DFT results

r2SCAN predicts that Cl4 F2 Na2 Sn1 [#12] has a density ρ of 2.987 g/cc, an average nearest-neighbor distance of 2.257 angstrom, a length of lattice vector a of 5.832 angstrom, a cell parameter along the b axis of 11.91 angstrom, a cell length c of 5.641 angstrom and a lattice angle β of the conventional cell of 102.3 °.

GFN1-xTB (tight binding) gives ordered AlP0.75As0.25 [#156] a c44 of 28.54 GPa, a Poisson's ratio (Hill) of 0.284, an empirical Vickers hardness estimate of 5.258 GPa, a polycrystalline longitudinal sound velocity of 6.580 km s⁻¹, an aggregate shear-wave velocity V_S of 3.613 km s⁻¹ and a Debye temperature derived from elastic moduli of 431.5 K.

PET-MAD-S 1.6 (machine-learned potential) predicts that Se5 Sn1 Sr4 [#166] has a cell volume per atom of 30.3 A^3/atom.

PBEsol predicts that Ni1 Pt2 W1 [#119] has a bulk modulus K of 302 GPa.

PET-OMAD-S (machine-learned potential) predicts that Pb3HgSeTe3 [Amm2] (remark: without LO-TO splitting) has a highest phonon wavenumber at q = 0 (without LO–TO splitting) of 141 1/cm.

PET-MAD-S 1.6 (machine-learned potential) predicts that Br1 Cl4 Cs2 I1 S1 [#107] has a ΔE_f of -1.16 eV per atom.

HSE06 gives YZn3Co2 [Cmmm] a ΔE_f of -0.23 eV per atom.

PET-MAD-S 1.6 (machine-learned potential) predicts that CsLuTeSe [R3m] has a bulk modulus K of 34 GPa.

HSE06 predicts that rhombohedral boron nitride (-2% uniaxial strain along [11-20]) has a computed direct gap E_g,dir of 6.138 eV. In the lab, BN (hexagonal (h-BN), P63/mmc) shows a smallest direct gap of 6.4 eV (film, 300 K, photocurrent spectroscopy).

PET-OMAD-S (machine-learned potential) gives Tl2SnMg2Te4 [C2/m] a cell volume per atom of 31.8 A^3/atom.

PBEsol predicts that In2AlPSb2 [Cm] (at 4 GPa) has a cell volume per atom of 27.5 A^3/atom.

GFN1-xTB (tight binding) predicts that Ga2Al3As5 [Cm] (-1.6% uniaxial strain along [100]) has an energy relative to the unstrained structure of 1.677 meV atom⁻¹ and a tension-positive uniaxial stress of -1.475 GPa.